PBEsol run on nickel palladium thallium hydride NiPd5Tl2H (P4/mmm) finished: net moment = 0.05 μB per atom
r2SCAN run on La3Mn2PN4 (P4/mmm) finished: magnetisation μ0M in r2SCAN = 0.00 T
r2SCAN+rVV10 run on zirconium cobalt nickel phosphide ZrCoNi2P (Pmmn) finished: energy above competing phases = 37 meV/atom, cohesive energy = 5.61 eV/atom, states at Fermi level = 0.68 per eV per atom
r2SCAN run on yttrium manganese aluminum germanide YMn2AlGe (I4mm) finished: density = 5.38 g/cm³, energy above competing phases = 82 meV/atom, cohesive energy = 4.09 eV/atom, states at Fermi level = 0.52 per eV per atom
r2SCAN run on Ga2IrO6 (P42/mnm) finished: density = 7.72 g/cm³, energy above competing phases = 46 meV/atom, cohesive energy = 4.75 eV/atom
r2SCAN+rVV10 run on ZrNbCo4Sn2 (P4/mmm), (112) surface finished: surface energy = 2.19 J/m²
r2SCAN run on Nb4SiC2(001) slab (Cmcm) finished: surface energy = 2.47 J/m²
r2SCAN+rVV10 run on ordered CuSe0.2S0.8 (P-3m1) finished: volume = 17.3 Å³ per atom
r2SCAN+rVV10 run on Re3Se4Cl (P-1) finished: energy of formation = -0.57 eV per atom
r2SCAN+rVV10 run on ordered Hg0.75Cd0.25O(10-14) slab (R-3m) finished: work function = 5.05 eV
r2SCAN run on C14 ScFe2 finished: volume = 14.6 Å³ per atom [observed: ScFe2 (Fd-3m): volume = 14.53 Å³/atom (diffraction)]
r2SCAN run on SrMn2N2 (I4/mmm) finished: largest atomic moment = 3.21 μB, magnetisation = 0.00 T, lead of parallel spins over the best other order = -592 meV per magnetic atom